Calculated properties

Crystal; Symmetry; Case; Method; Remark; Result; experiment
B2 CuPd; -; -; MEAM (force field); without LO-TO splitting; maximum zone-center phonon frequency (no LO-TO splitting) 176 cm⁻¹; -
ScGaAl2N4; Cm; -4.5% uniaxial strain along [010], other dimensions held; GGA-PBE; -; "hole effective mass (harmonic mean over directions) 1.143 m_0; energy difference ΔE with respect to the unstrained lattice 24.14 meV atom⁻¹; uniaxial normal stress (compression negative) -14.95 GPa"; -
Gd3IrNi; C2/m; -; PBE+U; -; formation energy from the elements -0.52 eV/atom; -
ordered Hf0.5Ti0.5O2; Pmn21, #31; -; MACE-MPA-0 (machine-learned potential); -; formation energy from the elements -3.41 eV/atom; HfTiO4 (orthorhombic alpha-PbO2 type, disordered, Pbcn): formation enthalpy -2034 kJ/mol (powder, 298 K, oxide-melt solution calorimetry with tabulated oxide enthalpies)